Simulation summary

formula; space group; system; functional; remark; result; measured
tetragonal CuLaSr2; P4mm, no. 99; -; PET-OMat-S (machine-learned potential); -; "VRH shear modulus G 11.26 GPa; Young's modulus (Voigt–Reuss–Hill average) 28.63 GPa; single-crystal elastic constant C11 44.04 GPa; single-crystal elastic constant C12 8.47 GPa; single-crystal elastic constant C13 12.34 GPa; single-crystal elastic constant C33 34.30 GPa"; -
InAl4Sb5; Cm; -; DFT (r2SCAN); -; "lowest q = 0 optical phonon frequency ν_opt (minus sign if imaginary) 46.23 cm⁻¹; mean electronic dielectric constant ε∞ 10.92; orientationally averaged refractive index in the long-wavelength limit 3.305"; -
cubic Na3Sb; Fm-3m; -1% uniaxial strain along [001]; revM06; -; average volume per atom 25 Å^3/atom; unstrained Na3Sb (P63/mmc): volume = 29.48 Å³/atom (diffraction)
Cd2AlAsN4; Pmn21; -; DFT-PBEsol; -; E_f -0.2 eV per atom; -
triclinic AgCuSrGeS3Se; P1, no. 1; -; DFT-PBEsol; -; compression modulus 51 GPa; -
Ba2Sr2P2O; I4/mmm; +1% biaxial strain in the (001) plane; DFT (r2SCAN); -; "strain-induced change in total energy 2.061 meV per atom; mean in-plane stress (negative in compression) 1.135 GPa"; -
cubic GaPdTiLi; F-43m, no. 216; -; DFT-PBEsol; -; compression modulus 130 GPa; -
tetragonal PbNb2; I4/mmm, no. 139; -; DFT-PBEsol; -; "near-Fermi-level density of states (DOS, window half-width ≈ 0.2 eV) 0.476 states/eV per atom; Fermi velocity averaged over the Fermi surface 4.411 10⁵ m/s"; -
trigonal Th2As2Se; P-3m1, no. 164; -; DFT-PBEsol; without LO-TO splitting; highest-frequency Γ mode without LO–TO splitting 177 cm⁻¹; -
NiAs-type AlAs; P63/mmc, no. 194; under biaxial strain of +2.4% in the (0001) plane; hybrid DFT (HSE06); -; lowest q = 0 optical phonon frequency ν_opt (minus sign if imaginary) 145.6 cm⁻¹; -
rhombohedral ZnSiAs2; R3m, no. 160; under an applied pressure of 1.5 GPa; PET-OMat-S (machine-learned potential); without LO-TO splitting; highest-frequency Γ mode without LO–TO splitting 428 cm⁻¹; -
hexagonal AuSrP; P-6m2, no. 187; -; AM05; -; E_f -0.9 eV per atom; -
Mg2Cd4SeSTe4; Cm; -; MACE-MPA-0 (machine-learned potential); -; "vt (polycrystal) 1.650 km s⁻¹; θD from elastic constants 172.1 K"; -
monoclinic SnMg2S3O; Cm, no. 8; -; DFT-PBEsol; without LO-TO splitting; highest-frequency Γ mode without LO–TO splitting 558 cm⁻¹; -
orthorhombic PtNb2Si2; Immm, no. 71; with the lattice vectors of Nb2NiSi2; DFT-PBEsol; -; "λep 0.231; electron MFP at 300 K 10.68 nm"; -
monoclinic V3Ti2C4; C2/m, no. 12; under an applied pressure of 8 GPa; GFN1-xTB (tight binding); -; average volume per atom 9 Å^3/atom; -
tetragonal Al2LiY3; P4/mmm, no. 123; with the lattice vectors of Sc3LiAl2; DFT-PBEsol; without LO-TO splitting; highest-frequency Γ mode without LO–TO splitting 390 cm⁻¹; -
triclinic Ta2Mg3CaN6; P1, no. 1; with the lattice vectors of CaMg3As2N6; DFT (r2SCAN); -; static dielectric constant 9; -
monoclinic CrMnTaS6; Cm, no. 8; -; hybrid DFT (HSE06); -; maximum local spin moment 3.433 Bohr magnetons; -
tetragonal AlGa2CdLa; I-4m2, no. 119; -; hybrid DFT (HSE06); -; average volume per atom 22 Å^3/atom; -
stannite ZnCu2GeSe4; -; under biaxial strain of +1% in the (001) plane; HISS; -; "calculated lowest direct bandgap 1.376 eV; strain-induced change in total energy 1.185 meV per atom; mean in-plane stress (negative in compression) 0.867 GPa"; unstrained ZnCu2GeSe4 (I-4): band gap = 1.38 eV (powder, diffuse reflectance)
tetragonal PdHf2Sb3; P-4m2, no. 115; -; DFT (LDA); -; calculated VBM–CBM gap 0.0 eV; -
2H-SnS2; -; +1.2% [0001]/[11-20] shear strain; r2SCAN+D3(BJ); -; "strain-induced change in total energy 0.102 meV per atom; tangential stress 0.114 GPa"; -
tetragonal CoTi2; I4/mmm, no. 139; under an applied pressure of 4 GPa; r2SCAN+SOC; -; net spin moment 0.2 Bohr magnetons per atom; -